β-Mn₂V₂O₇ in C2/m, #12 was studied in DFT-PBE, where its largest local magnetic moment (spin contribution) equals 3.838 Bohr magnetons. When Mn2V2O7 (alpha, triclinic, P-1) is measured, the ordered moment is 5.19 μB (single crystal, for Mn, 4 K, single-crystal neutron diffraction refinement).
Within DFT-PBE, a (112̄0)-oriented surface of CuPt-ordered InAlP₂ (8.0 Å thin film) is found to have an ionization potential of 5.70 eV.
A (001)-oriented surface of lacunar spinel Mo₄GaSe₈ (15.2 Å thin film) was studied in DFT-PBEsol, where its surface energy γ equals 0.45 J/m^2.
TaW₃S₄Se₄ in P3m1, #156 was studied in DFT-PBE, where its D(E) averaged from about 0.4 eV below to about 0.4 eV above EF equals 0.194 states/eV per atom.
A (100)-oriented surface of gamma-CuTi-type TiAg (8.6 Å thin film) was studied in DFT (LDA), where its electron work function equals 3.99 eV.
Within r2SCAN+rVV10, a (001)-oriented surface of Pd₂Ga in Pnma, #62 (11.7 Å thin film) is found to have a D(E) averaged from about 0.2 eV below to about 0.2 eV above EF of 0.383 states/eV per atom.
Within DFT (LDA), the (10-10) surface of YGaPb in P-62m (19.9 Å film) is found to have an electron work function of 3.37 eV.
A (010)-oriented surface of PtGe₂ in Pnnm, #58 (12.4 Å thin film) was studied in DFT-PBEsol, where its D(E) averaged from about 0.2 eV below to about 0.2 eV above EF equals 0.435 states/eV per atom.
An Ag substitutional in hexagonal close-packed Os (+1.5% equibiaxial strain parallel to (0001), Ag doping level 4.17%) was studied in DFT-PBE, where its D(E) averaged from about 0.4 eV below to about 0.4 eV above EF equals 0.659 states/eV per atom.
A sheet of 4H-SnS2 in P63mc (3 layers) was studied in HSE06@PBE, where its conduction band minimum below the vacuum level equals 5.10 eV. Measurements on SnS2 (P-3m1) find an electron affinity of 4.16 eV (single crystal, 300 K, slight surface contamination, possible band bending, XPS and IPES).
Within revPBE, Y₂PN in P4/mmm, #123 (remark: doubtful: it includes the strain energy of another functional's geometry) is found to have a mixing energy relative to YN and YP in the Fm3̄m structure of 320.7 meV/atom.
A (100)-oriented surface of MoGeSi in I4mm, #107 (11.4 Å thin film) was studied in MACE-MPA-0 (machine-learned potential), where its surface energy γ equals 2.09 J/m^2.
A neutral N vacancy defect (site 2 of 4) in Si₂GeN₄ in P2₁/m, #11 (simulation box of 28 atoms) was studied in DFT-HSE06 (remark: doubtful), where its total magnetization of the cell equals 0.004 Bohr magnetons and its largest local magnetic moment (spin contribution) equals 0.001 Bohr magnetons.
Within DFT-r2SCAN, a (100)-oriented surface of Ni₄As₃Bi in Imm2, #44 (5.5 Å thin film) is found to have an electron work function of 4.61 eV.
A two-dimensional structure of Ge₄Te₃S was studied in MACE-MPA-0 (machine-learned potential), where its E_form equals -0.09 eV per atom.
A two-dimensional structure of Ga₂TeSe in P3m1, #156 (4L) was studied in HSE06@PBE (remark: doubtful), where its ionization potential equals 4.55 eV.
Within PBE+D4, In₃AlO₆ in R3, #146 is found to have a calculated widest DOS gap near the Fermi level EF of 1.944 eV and a calculated occupied-unoccupied gap of 1.944 eV.
Within DFT-r2SCAN, Sb at the Sn position in SnGeSiN₄ in P2₁/m, #11 (1/4 substitution) is found to have a lattice parameter along the a axis of 8.167 Å, a unit cell dimension b of 3.114 Å, a lattice parameter c of 8.226 Å, a mean dopant–neighbour distance over the 4 closest atoms of 2.048 Å and an atomic volume change ΔΩ/Ω0 of 1.140 %.
Within DFT-PBE, NaLiSe in F-43m is found to have a directionally averaged hole effective mass (harmonic mean) of 0.710 m0, a Voigt–Reuss–Hill shear modulus of 11.45 GPa, a Young's modulus E in the Hill approximation of 30.21 GPa, an elastic stiffness c11 of 52.29 GPa and an elastic stiffness c12 of 15.56 GPa.
The neutral Cd self-interstitial in CaCd₃ in Pm3̄m, #221 (32-atom supercell, Cd-rich conditions) was studied in DFT-PBEsol, where its defect formation energy equals -1.26 eV.
Mo at the Ti position (next to 2 C and 1 N) in Ti₄CN in Cmmm, #65 (1/16 substitution) was studied in DFT-PBEsol, where its lattice parameter along the a axis equals 6.988 Å, its unit cell dimension b equals 6.981 Å, its lattice parameter c equals 3.048 Å, its mean dopant–neighbour distance over the 3 closest atoms equals 2.083 Å and its atomic volume change ΔΩ/Ω0 equals -0.343 %.
Within DFT (LDA), a (001)-oriented surface of NaCl-type KI (7.0 Å thin film) is found to have a conduction band minimum below the vacuum level of 1.91 eV. In experiments on KI (Fm-3m), the electron affinity is 1.1 eV.
Rb₃Ge₃Br₂ClI₆ in Cm, #8 was studied in HSE06@PBE, where its calculated band gap equals 0.97 eV.
Ga at the Ge position (site 2 of 2) in Ge₅HfN₈ in I4̄, #82 (1/10 substitution) was studied in DFT-PBEsol, where its largest local magnetic moment (spin contribution) equals 0.069 Bohr magnetons.
A (101̄0)-oriented surface of WZ InAs (11.3 Å thin film) was studied in RPBE, where its conduction band minimum below the vacuum level equals 4.04 eV. In the lab, InAs (zincblende, F-43m) shows an electron affinity of 4.9 eV (298 K).
Within optB88-vdW, Ge₃N₄ in I4̄3d, #220 is found to have a calculated widest DOS gap near the Fermi level EF of 1.812 eV and a calculated occupied-unoccupied gap of 1.812 eV.
Within HSE06@PBE, the (100) surface of CdHgS2 in Pca21 (3.6 Å film) is found to have an ionization potential of 6.18 eV.
A neutral S vacancy defect (site 1 of 3) in Cd₅S₃Se₂ in R3m, #160 (30-atom supercell, elemental reference states) was studied in PBE+D4 (remark: doubtful: it includes the strain energy of another functional's geometry), where its defect formation energy equals 2.99 eV.
Within DFT-PBE, In substituting for Ge in Sc2Ge2Te5 in P-3m1 (1 in 8) (remark: doubtful: it includes the strain energy of another functional's geometry) is found to have a substitutional energy of -0.23 eV.
Within PET-OMat-S (machine-learned potential), the neutral Mg self-interstitial in Mg₂SnSiN₄ in Pc, #7 (32-atom supercell, elemental reference states) is found to have a defect formation energy of 3.22 eV.
A (101̄0) slab of MoP (~14 Å thick, outermost P replaced by As) was studied in DFT-PBE, where its calculated band gap equals 0.00 eV.
The (100) surface of ZrO2 in P42/nmc (3.6 Å film) was studied in PBE0@PBE, where its calculated direct band gap equals 6.254 eV. Experimentally, ZrO2 (tetragonal, P42/nmc) has a smallest direct gap of 5.87 eV (film, nanostructure, 5 nm layers in Al2O3 nanolaminate, Al2O3 absorption subtracted, optical transmission and reflection).